Calculated properties

r²SCAN+D3(BJ) predicts that TiF2Cl2 (P2/c) (at 4.5 GPa) (remark: without LO-TO splitting) has a top zone-centre optical mode of 605 cm-1.

r2SCAN gives Zn2Si2PAs3 (C2) (+2% (001) biaxial strain) (remark: without LO-TO splitting) a top zone-centre optical mode of 432 cm-1.

PET-OMat-S (machine-learned potential) predicts that Rh3Al5 (P-6m2) (remark: without LO-TO splitting) has a top zone-centre optical mode of 345 cm-1.

HSE06+D3 gives H2HgF4 (C2/m) (at 6 GPa) (remark: doubtful: two programs disagree under rVV10; without LO-TO splitting) a top zone-centre optical mode of 1976 cm-1.

r2SCAN gives InAl3P2As2 (Amm2) (uniaxial strain ε = +3.6% along [100]) (remark: without LO-TO splitting) a top zone-centre optical mode of 399 cm-1.

PET-OMat-S (machine-learned potential) predicts that CuAl2-type Zr2Ni (uniaxial strain ε = +1.5% along [110]) (remark: without LO-TO splitting) has a top zone-centre optical mode of 206 cm-1.

PBEsol gives LiLaNI (R3m) (remark: without LO-TO splitting) a top zone-centre optical mode of 598 cm-1.

PET-MAD-S 1.6+D3(BJ) (machine-learned potential) gives KHg2InSe4 (I222) (remark: without LO-TO splitting) a top zone-centre optical mode of 242 cm-1.

LDA predicts that MgC2 (P42/mnm) (remark: without LO-TO splitting) has a top zone-centre optical mode of 1980 cm-1.

PBEsol gives Sr2Sb2O2S3 (C2/m) (remark: without LO-TO splitting) a top zone-centre optical mode of 622 cm-1.

PBEsol gives CaIrSn (P4/nmm) (remark: without LO-TO splitting) a top zone-centre optical mode of 207 cm-1.

EAM (force field) gives Ag5Al (P4/mmm) (at 1.5 GPa) (remark: without LO-TO splitting) a top zone-centre optical mode of 253 cm-1.

HSE06 predicts that W5Mo (P4/mmm) (on the lattice of Nb5Mo) (remark: without LO-TO splitting) has a top zone-centre optical mode of 225 cm-1.

LDA gives Pd3Si (Pm-3m) (on the lattice of Ni3Si) (remark: without LO-TO splitting) a top zone-centre optical mode of 463 cm-1.

PET-OMat-S (machine-learned potential) predicts that inverse Heusler Mn2CoSi (F-43m) (remark: without LO-TO splitting) has a top zone-centre optical mode of 327 cm-1.

LDA gives C54 TiGe2 (Fddd) (-1% biaxial strain in the (001) plane) (remark: without LO-TO splitting) a top zone-centre optical mode of 322 cm-1.

PET-MAD-S 1.6+D3(BJ) (machine-learned potential) predicts that 3R-MoSe2 (uniaxial strain ε = +0.5% along [1-100]) (remark: without LO-TO splitting) has a top zone-centre optical mode of 354 cm-1. Experimentally, MoSe2 (2H, P63/mmc) has a highest zone-centre phonon of 353 cm⁻¹ (few layers, film, 2 layers, 300 K, confocal Raman).

PET-OMat-S (machine-learned potential) predicts that Zr3Au6Fe2Co (C2/m) (in the Zr3Ir6Fe2Co lattice) (remark: without LO-TO splitting) has a top zone-centre optical mode of 272 cm-1.

CHGNet 0.3.0 (machine-learned potential) gives Ni4N (Pm-3m) (+2.4% equibiaxial strain in (001), other strain components zero) (remark: without LO-TO splitting) a top zone-centre optical mode of 325 cm-1.

r2SCAN predicts that In2Ga2PAs3 (R3m) (+1% (10-10) biaxial strain) (remark: without LO-TO splitting) has a top zone-centre optical mode of 322 cm-1.

PBEsol predicts that chalcopyrite CuBS2 (+2% (110) biaxial strain) (remark: without LO-TO splitting) has a top zone-centre optical mode of 646 cm-1.

HSE06 gives Pt4Zn3Al (I4/mmm) (remark: without LO-TO splitting) a top zone-centre optical mode of 305 cm-1.

HSE06 gives MgCd3SSe3 (R3m) (+2% (0001) biaxial strain) (remark: without LO-TO splitting) a top zone-centre optical mode of 300 cm-1.

HSE03 predicts that NaICl2 (R-3m) (remark: without LO-TO splitting) has a top zone-centre optical mode of 262 cm-1.

SevenNet-l3i5 (machine-learned potential) gives RuO2 (P42/mnm) (-1.5% biaxial strain in the (110) plane) (remark: without LO-TO splitting) a top zone-centre optical mode of 608 cm-1. Measurements on unstrained RuO2 (rutile, P42/mnm) find a highest zone-centre phonon of 716 cm⁻¹ (single crystal, B2g, highest of Raman-active modes only, Raman scattering).

r2SCAN gives D0a TiCu3 (uniaxial strain ε = -1.5% along [100]) (remark: without LO-TO splitting) a top zone-centre optical mode of 282 cm-1.

r2SCAN predicts that NbNi3 (Pm-3m) (remark: without LO-TO splitting) has a top zone-centre optical mode of 241 cm-1.

r2SCAN predicts that BaLaS2F (P4/nmm) (+1% biaxial strain in the (100) plane) (remark: without LO-TO splitting) has a top zone-centre optical mode of 366 cm-1.

rVV10 gives HfSe2 (P63mc) (remark: without LO-TO splitting) a top zone-centre optical mode of 217 cm-1.

SevenNet-0 (machine-learned potential) gives Sn2AsS (R-3m) (remark: without LO-TO splitting) a top zone-centre optical mode of 148 cm-1.

PET-OMAD-S (machine-learned potential) gives LaAuSi (Pmma) (remark: without LO-TO splitting) a top zone-centre optical mode of 356 cm-1.

PBEsol predicts that VSe2 (Pnma) (on the lattice of HfSe2) (remark: without LO-TO splitting) has a top zone-centre optical mode of 232 cm-1.